## trigonal Zr₂TiO₆ [P-3m1, trigonal]
vdW-DF-cx results
calculated smallest direct gap: 2.039 eV

## monoclinic NiPdTi₂Si₄ [Pm, monoclinic], under +6.75% shear between [010] and [001]
PBEsol results
density of states within about 0.2 eV of the Fermi level: 0.336 states/eV per atom
energy relative to the unstrained cell: 21.89 meV/atom
shear stress: 7.209 GPa

## BaAl2SnO6 [P4/mmm]
PBE results
formation energy: -2.2 eV per atom

## TaNb3VN5 [Cm]
PET-OMat-S (machine-learned potential) results
volume: 11 Å³ per atom

## tetragonal Ni₅PdFeMn [P4/mmm, tetragonal]
PBEsol results
density of states within about 0.2 eV of the Fermi level: 0.703 states/eV per atom
spin polarisation near the Fermi level: -38.85 %
largest spin moment on one atom: 3.450 μB

## In2AlSb2As [P3m1], +2.4% biaxial strain in the (0001) plane
PET-MAD-S 1.6 (machine-learned potential) results
volume: 32 Å³ per atom

## SnNbSe₄, 2D sheet
WC results
remark: doubtful: it includes the strain energy of another functional's geometry
formation energy: -0.5 eV per atom

## hcp Ir [P63/mmc], -3% biaxial strain in the (0001) plane
PBE results
remark: without LO-TO splitting
highest zone-center phonon frequency: 186 cm⁻¹

## tetragonal PbTiO3 [P4mm], +0.8% biaxial strain in the (110) plane
PBE0 results
calculated band gap: 3.7 eV

## orthorhombic Ge₇Si [Pmm2, orthorhombic], biaxially strained by -3% in the (100) plane
GFN1-xTB (tight binding) results
volume: 23 Å³ per atom

## rhombohedral SrCaNF [R3m, rhombohedral], biaxially strained by +0.5% in the (0001) plane
PBEsol results
remark: without LO-TO splitting
highest zone-center phonon frequency: 447 cm⁻¹

## chalcopyrite GaAgS₂ [I-42d, tetragonal]
PET-OMAD-S (machine-learned potential) results
remark: without LO-TO splitting
highest zone-center phonon frequency: 349 cm⁻¹
expt.: highest zone-centre phonon = 368 cm⁻¹ (a transverse E mode)